{"formula": "Pt7ZrSr2Ge3", "sg": "I-4m2, #119", "case": "(118) facet", "xc": "r2SCAN", "surface energy [J/m²]": 1.21}
{"formula": "trimanganese tetroxide", "sg": "I41/amd, #141", "xc": "r²SCAN+U", "free path beyond which half of the heat is carried at 300 K by the Boltzmann equation in r2SCAN+U [nm]": 59.2, "share of the heat-carrying phonons' scattering that is by four-phonon collisions at 300 K by the Boltzmann equation in r2SCAN+U [%]": 5.0}
{"formula": "MnCd3Te4", "sg": "Pmm2, #25", "xc": "r²SCAN, with PBEsol+U's ε∞", "static dielectric constant": 11.3}
{"formula": "caesium nitrite", "sg": "P3121, #152", "xc": "rev-vdW-DF2", "volume [Å³ per atom]": 19.8}
{"formula": "CuAu-I ordered GaInAs2", "sg": "P-4m2, #115", "xc": "r²SCAN+rVV10", "volume [Å³ per atom]": 25.2}
{"formula": "arsenic(III) oxide", "sg": "Fd-3m, #227", "xc": "HSE06", "volume [Å³ per atom]": 20.0, "experiment": "volume 16.97 Å³/atom (295 K, diffraction)"}
{"formula": "B1 magnesia", "xc": "r2SCAN", "lattice thermal conductivity along a at 300 K by the Boltzmann equation in r2SCAN [W/(m K)]": 58.11, "lattice thermal conductivity along b at 300 K by the Boltzmann equation in r2SCAN [W/(m K)]": 58.11, "lattice thermal conductivity along c at 300 K by the Boltzmann equation in r2SCAN [W/(m K)]": 58.11, "free path beyond which half of the heat is carried at 300 K by the Boltzmann equation in r2SCAN [nm]": 42.9, "mean lattice thermal conductivity with one isotope of each element at 300 K by the Boltzmann equation in r2SCAN [W/(m K)]": 66.25, "share of the heat-carrying phonons' scattering that is by four-phonon collisions at 300 K by the Boltzmann equation in r2SCAN [%]": 10.4, "experiment": "thermal conductivity 60 W/(m K) (295 K), thermal conductivity 40 W/(m K) (ceramic, 293 K, dense)"}
{"formula": "K2Cd3GeAs4", "sg": "P-3m1", "xc": "r2SCAN", "magnetic moment [μB per atom]": 0.00}
{"formula": "GeSeS", "sg": "I212121", "case": "temperature: 900, bands: hse06, carriers: holes, doping: 19", "xc": "perturbation theory (r²SCAN)", "electronic permittivity, as AMSET was given it": 6.2}
{"formula": "Sn7Os3", "sg": "Im-3m, #229", "xc": "r2SCAN", "magnetic moment [μB per atom]": 0.00}
{"formula": "K2Ni3Se4", "sg": "Fddd", "xc": "AMSET without the carriers' screening of phonons (r²SCAN's bands fitted to HSE06's, with spin-orbit coupling)", "share of polar phonons in the pure crystal's scattering of holes at 600 K [%]": 96, "ratio of the best axis's peak power factor with holes at 600 K by AMSET to the worst axis's at that doping": 264.7, "peak power factor with holes at 600 K by AMSET along the best axis [μW/(cm K²)]": 20.0, "conductivity with 10¹⁹ holes per cm³ at 600 K by AMSET [S/cm]": 13, "mobility with 10¹⁹ holes per cm³ at 600 K by AMSET [cm²/(V s)]": 8}
{"formula": "Dy3P2Se", "sg": "P-3m1, #164", "xc": "r²SCAN with the coupling to phonons", "Sommerfeld coefficient γ in r2SCAN [mJ/(mol K²)]": 3.31}
{"formula": "AlIn7As8", "sg": "F-43m, #216", "xc": "HSE06", "complexity factor of the electrons in HSE06": 0.9, "electron mass in HSE06, in the lightest direction [mₑ]": 0.05, "electron mass in HSE06, in the heaviest direction [mₑ]": 0.05, "least vertical distance from the electrons' band to the next, near its edge, in HSE06 [eV]": 0.88, "assured complexity factor of the electrons in HSE06": 0.9, "assured density-of-states mass of the electrons in HSE06 [mₑ]": 0.04}
{"formula": "Tl8S3Cl2", "sg": "C2/m, #12", "xc": "r²SCAN+rVV10", "formation energy [eV per atom]": -0.61}
{"formula": "MoLu2O6", "sg": "C2/c, #15", "xc": "AMSET without the carriers' screening of phonons (r²SCAN's bands fitted to HSE06's, with spin-orbit coupling)", "share of polar phonons in the pure crystal's scattering of electrons at 900 K [%]": 92, "ratio of the best axis's peak power factor with electrons at 900 K by AMSET to the worst axis's at that doping": 10.5, "peak power factor with electrons at 900 K by AMSET along the best axis [μW/(cm K²)]": 0.7, "conductivity with 10¹⁹ electrons per cm³ at 900 K by AMSET [S/cm]": 0.00, "mobility with 10¹⁹ electrons per cm³ at 900 K by AMSET [cm²/(V s)]": 0.0}
{"formula": "Tl9Ir4Er11", "sg": "Cmmm, #65", "case": "(120) facet", "xc": "r2SCAN", "work function [eV]": 3.54}
{"formula": "SnZnCuAgSe4", "sg": "I-4, #82", "case": "temperature: 300", "xc": "Boltzmann equation in PET-MAD, on a structure that the potential relaxed and DFT didn't", "mean lattice thermal conductivity at 300 K by the Boltzmann equation in a learned potential [W/(m K)]": 1.75, "lattice thermal conductivity in its best direction at 300 K by the Boltzmann equation in a learned potential [W/(m K)]": 1.80, "lattice thermal conductivity in its worst direction at 300 K by the Boltzmann equation in a learned potential [W/(m K)]": 1.64, "ratio of the best direction's lattice thermal conductivity to the worst's at 300 K by the Boltzmann equation in a learned potential": 1.09, "mean lattice thermal conductivity with one isotope of each element at 300 K by the Boltzmann equation in a learned potential [W/(m K)]": 1.76, "mean width of the phonons, as a share of their frequency, at 300 K by the Boltzmann equation in a learned potential [%]": 5.09}
{"formula": "K5Hg2Te5", "sg": "C2/m", "xc": "r²SCAN+rVV10", "volume [Å³ per atom]": 37.0}
{"formula": "B2 HfRu", "sg": "Pm-3m", "xc": "phonons alone in r²SCAN, at 300 K", "mean free path of electrons at 300 K in r2SCAN [nm]": 51.6}
{"formula": "Ni6La5", "sg": "Cmmm, #65", "xc": "r2SCAN", "formation energy [eV per atom]": -0.26}
{"formula": "InSc2S4", "sg": "Fd-3m, #227", "case": "(311) facet", "xc": "r2SCAN", "surface energy [J/m²]": 0.47}
{"formula": "Mg2Ge3O8", "sg": "P4332, #212", "xc": "G0W0 from r²SCAN", "complexity factor of the holes by G0W0": 0.8, "hole mass by G0W0, in the lightest direction [mₑ]": 17.34, "hole mass by G0W0, in the heaviest direction [mₑ]": 17.34, "assured complexity factor of the holes by G0W0": 0.8, "assured density-of-states mass of the holes by G0W0 [mₑ]": 12.54}
{"formula": "AlCu8", "sg": "I4/mmm, #139", "case": "(301) facet", "xc": "r2SCAN", "work function [eV]": 4.86}
{"formula": "CdAsP", "sg": "I212121, #24", "xc": "HSEsol", "volume [Å³ per atom]": 23.0}